Calculated properties

Experiment gives HgCdO2 (C2/m) a volume of 15.04 Å³/atom (diffraction).
Q: What does HSE06 give for HgCdO2 in R-3m?
A: The cell volume per atom is 16.6 Å3/atom.

Task: estimate the r2SCAN result for titanium orthosilicate (TiSiO4) in Cmcm.
Answer: enthalpy of formation -3.03 eV per atom

Task: estimate the r2SCAN result for the nickel iridium aluminum boride Ni13Ir8Al2B6 in Fm-3m.
Answer: density 12.62 g/cc, E_compound − E_competing phases 34 meV atom⁻¹, cohesive energy 5.87 eV per atom and DOS at E_F 0.64 per eV per atom

Q: What does r2SCAN+rVV10 give for GaTeCl in Pnnm?
A: The G is 15 GPa and the Young's modulus is 38 GPa.

Q: What does the study of a defect (r2SCAN, against HSE06's band edges, with one trapped carrier's self-interaction removed) give for interstitial Be in RbZnP in P63/mmc?
A: The formation energy of the defect with the Fermi level at mid-gap, under growth conditions that favour it is 2.31 eV and the interstitial formation energy at mid-gap (elemental reference) is 2.19 eV.

Task: estimate the r2SCAN result for Ru9Rh6PdAu8 in P-62m.
Answer: net spin moment 0.00 Bohr magnetons per atom

Task: estimate the r2SCAN result for the (101) surface of Mg6Cd6Sn12BiP23 in P1 (remark: may be polar).
Answer: surface formation energy 0.75 J m⁻²

Q: What does r2SCAN give for Zn12As7Te2 in P1?
A: The G is 25 GPa and the Young's modulus is 66 GPa.

Q: What does r2SCAN give for the calcium copper nickel oxide Ca3Cu12NiO16 in Fmm2?
A: The enthalpy of formation is -1.21 eV per atom.

Q: What does r2SCAN+rVV10 give for the sodium magnesium chloride Na2MgCl4 in Imma?
A: The G is 6 GPa and the Young's modulus is 18 GPa.

Q: What does r2SCAN+rVV10 give for BiAsTe3 in C2/m?
A: The cell volume per atom is 32.0 Å3/atom.

Q: What does HSE06 give for the rubidium yttrium titanium oxide RbYTi2O6 in P4/mmm?
A: The calculated band-gap energy is 4.29 eV.

Task: estimate the r2SCAN result for the iron aluminum boride Fe9Al2B9 in Cmcm (element: Al).
Answer: γ (most stable face and termination) 1.14 J m⁻², work function Φ for the most stable facet and termination 4.05 eV and top-view Al coverage of the most stable facet 89 %

Task: estimate the HSEsol result for Zn16Ge15BiSb31Po in P1.
Answer: net spin moment 0.00 Bohr magnetons per atom

Q: What does r2SCAN give for the mercury nickel oxide Hg2Ni2O7 in Fd-3m?
A: The maximum on-site magnetic moment is 0.38 μB, the spontaneous magnetization is 0.20 T, the modulus of the electron spin polarization P(E_F) is 97 % and the energy gain of the FM state over the most stable alternative spin configuration is 14.5 meV per magnetic atom.

Task: estimate the r2SCAN result for the (0001) facet of indium titanium nitride In2Ti6N7 in P6_3/mmc.
Answer: WF 3.25 eV

Task: estimate the r2SCAN result for the zirconium gold carbide Zr4Au2C3 in R-3m.
Answer: K_0 172 GPa

Q: What does r2SCAN give for NiPd3GeSb3 in Pm?
A: The cell volume per atom is 18.9 Å3/atom.

Task: estimate the r2SCAN result for intermetallic NaAuIn3Bi in Cmcm.
Answer: K_0 48 GPa

Q: What does r2SCAN give for intermetallic TiNb3Al8 in P4/mmm?
A: The enthalpy of formation is -0.44 eV per atom.

Task: estimate the r2SCAN result for the (0001) facet of scandium titanium oxide ScTi8O6 in P-3m1.
Answer: WF 4.64 eV

Task: estimate the r2SCAN result for the zirconium rhodium boride Zr2RhB6 in Pbam.
Answer: density 6.61 g/cc, E_compound − E_competing phases 40 meV atom⁻¹, cohesive energy 6.76 eV per atom and DOS at E_F 0.21 per eV per atom

Task: estimate the r2SCAN result for BaLaScOsSiO3 in P4/nmm.
Answer: γ (most stable face and termination) 0.54 J m⁻² and work function Φ for the most stable facet and termination 1.95 eV

Task: estimate the r2SCAN result for the L12 Hf3Al (111) surface.
Answer: WF 4.24 eV